DFT results

## Hf3GeO8 in C2/m
HSE06@PBE results
calculated Eg (direct): 3.980 eV

## MgSnSeTe in P4/mmm
PET-MAD-S 1.6 (machine-learned potential) results
bulk elastic modulus: 49 GPa

## rock salt yttrium antimonide
PBEsol results
Fermi velocity averaged over the Fermi surface: 7.383 10⁵ m/s

## Hf3SnO8 in P-4m2
PBE results
average electron effective mass: 0.44 m_0

## zinc-blende CdTe in F-43m, -4.5% uniaxial strain along [111], other dimensions held
Stillinger-Weber (force field) results
minimum optical phonon frequency ω_min at the Γ point (imaginary modes negative): 174.7 cm^-1

## LiCl (lithium chloride) in I4/mmm
rev-vdW-DF2 results
remark: doubtful
hole eff. mass (directional harmonic avg.): 1.167 m_0

## MnFe6Pd in P4/mmm
r2SCAN results
DOS within ~0.2 eV of EF: 0.636 states/eV per atom
spin polarisation near the Fermi level: -61.72 %
largest on-site spin moment: 3.544 Bohr magnetons

## TiMo2Co2Si3 in Cmcm, at 2 GPa
PBEsol results
DOS within ~0.4 eV of EF: 0.484 states/eV per atom

## InCuS in Cmme
PBE results
ΔEf: -0.08 eV/atom

## famatinite Ga0.75Al0.25As
GFN1-xTB (tight binding) results
remark: without LO-TO splitting
maximum zone-center phonon frequency (no LO-TO splitting): 323 cm^-1

## SnHg2Zn2S5 in Imm2
r2SCAN results
ΔEf: -0.48 eV/atom

## Cs2SnCdI6 in P4/m, +1.5% biaxial strain in the (100) plane, other dimensions held
PBE results
mean distance to the closest neighbouring atom: 3.274 Å
smallest first-neighbour distance of tin: 3.183 Å
distance from Sn to its farthest first-shell neighbor: 3.224 Å

## rock-salt CsF in Fm-3m, +3% biaxial strain in the (001) plane, other dimensions held
PBEsol results
mean distance to the closest neighbouring atom: 2.972 Å
smallest first-neighbour distance of fluorine: 2.972 Å
distance from F to its farthest first-shell neighbor: 3.061 Å

## Pb3Zn2SeTe4 in C2/m
PET-MAD-S 1.6 (machine-learned potential) results
bulk elastic modulus: 25 GPa

## Ta4NbMo3C4 in Pm
MACE-MPA-0 (machine-learned potential) results
bulk elastic modulus: 270 GPa

## SnSi5C6 in R3
revTPSS results
hole eff. mass (directional harmonic avg.): 0.631 m_0

## Li2AuSb in F-43m
revPBE results
DOS within ~0.2 eV of EF: 0.072 states/eV per atom

## NbSn2S3Se3 in P3m1, -4.5% biaxial strain in the (0001) plane
PBE+D3(BJ) results
unit-cell edge length a: 3.460 Å
lattice parameter c: 18.19 Å
volumetric mass density: 5.842 g/cm3
mean distance to the closest neighbouring atom: 2.565 Å
smallest first-neighbour distance of tin: 2.530 Å
distance from Sn to its farthest first-shell neighbor: 2.629 Å

## Ag3Ni3Sn2 in P-6m2
r2SCAN results
DOS within ~0.2 eV of EF: 0.583 states/eV per atom

## Zn2NiO3 in P-3m1
LDA results
average electron effective mass: 0.23 m_0

## Bi in P4/nmm
PBE results
V/N: 35.2 Å^3/atom
experimental value: Bi (R-3m): volume = 35.38 Å³/atom (diffraction)

## ZrTi3MoN5 in R3m, -0.8% biaxial strain in the (0001) plane
PET-OMat-S (machine-learned potential) results
V/N: 10.1 Å^3/atom

## ordered Mg0.5Cd0.5Te in I-42d
PBEsol results
remark: without LO-TO splitting
maximum zone-center phonon frequency (no LO-TO splitting): 256 cm^-1

## CaZnO2 in P3m1, +1% biaxial strain in the (0001) plane
rigid-ion Morse (force field) results
elastic strain energy: 1.679 meV/atom
average in-plane normal stress (+ tensile, − compressive): 2.360 GPa

## Pb (lead) in I41/amd
rSCAN results
DOS within ~0.2 eV of EF: 0.564 states/eV per atom
Fermi velocity averaged over the Fermi surface: 12.56 10⁵ m/s

## HfWO5 in C2, +1.2% biaxial strain in the (100) plane
r2SCAN results
unit-cell edge length a: 12.81 Å
cell length b: 4.942 Å
lattice parameter c: 5.640 Å
volumetric mass density: 8.451 g/cm3
mean distance to the closest neighbouring atom: 1.898 Å
smallest first-neighbour distance of tungsten: 1.779 Å

## wurtzite InP in P63mc, +2% uniaxial strain along [0001], other dimensions held
r²SCAN+D4 results
minimum optical phonon frequency ω_min at the Γ point (imaginary modes negative): 55.61 cm^-1

## ferroelectric orthorhombic zirconia, -1.6% uniaxial strain along [001]
PBE results
distance from Zr to its farthest first-shell neighbor: 2.286 Å
mean transverse strain ε_trans: 0.365 %

## paraelectric lithium niobate in R-3c, +3% uniaxial strain along [1-100]
PBEsol results
V/N: 10.7 Å^3/atom
experimental value: unstrained LiNbO3 (R-3c): volume = 10.29 Å³/atom (diffraction)

## Cs2AuAsCl6 in P4/mmm
PET-MAD-S 1.6 (machine-learned potential) results
Hill shear modulus: 12.78 GPa
Young's modulus (Voigt–Reuss–Hill average): 33.14 GPa
stiffness matrix element C11: 67.12 GPa
stiffness matrix element C12: 26.06 GPa
stiffness matrix element C13: 12.87 GPa
stiffness matrix element C33: 30.23 GPa

## Si3C5, atomically thin sheet, +0.8% biaxial strain in its plane
LDA results
remark: doubtful
ionisation energy: 5.19 eV

## zinc blende iron mononitride in F-43m
PBEsol results
DOS within ~0.2 eV of EF: 0.627 states/eV per atom
Fermi velocity averaged over the Fermi surface: 3.787 10⁵ m/s